When CaNa10O16PdSc6 (C2/m) is calculated with r2SCAN meta-GGA, the volume is 12.3 Å³ per atom.
We ran r2SCAN meta-GGA on Li5Cu2Al2 (P-3m1) and found that its volume is 14.3 Å³ per atom.
When ordered PtSe1.5S0.5 (P-3m1) is calculated with HSE06+D3, the volume is 18.6 Å³ per atom.
When HfTi3Nb2Mo2 (R3m) is calculated with r2SCAN meta-GGA, the volume is 17.3 Å³ per atom.
When AgN5Pa2Th (R3m) is calculated with r2SCAN meta-GGA, the volume is 16.4 Å³ per atom.
We ran r2SCAN meta-GGA on O16Po7Th (Fm-3m) and found that its volume is 13.6 Å³ per atom.
We ran r2SCAN+U on Cu3O6Sc (Cmmm) and found that its volume is 10.2 Å³ per atom.
When Cd4Te3Se (Pmm2) is calculated with r2SCAN+rVV10, the volume is 33.0 Å³ per atom.
When HgSe2Tl2 (I4/mmm) is calculated with r2SCAN+rVV10, the volume is 32.5 Å³ per atom.
We ran optB86b-vdW on Bi5Te4 (P-3m1) and found that its volume is 34.5 Å³ per atom.
When Na2PdC2 (P-3m1) is calculated with vdW-DF-cx, the volume is 18.2 Å³ per atom.
We ran r2SCAN+rVV10 on BiCK3MgN2 (P3m1) and found that its volume is 24.5 Å³ per atom.
We ran r2SCAN meta-GGA on Cu4Sn3 (R-3m) and found that its volume is 18.6 Å³ per atom.
When I2Zr (P6_3/mmc) is calculated with r2SCAN+rVV10, the volume is 30.8 Å³ per atom. Experimentally, I2Zr (P21/m) has a volume of 31.61 Å³/atom (diffraction).
We ran r2SCAN meta-GGA on MgOsSnZr (F-43m) and found that its volume is 17.9 Å³ per atom.
When In5Te4Br (I4/mmm) is calculated with r2SCAN meta-GGA, the volume is 31.4 Å³ per atom.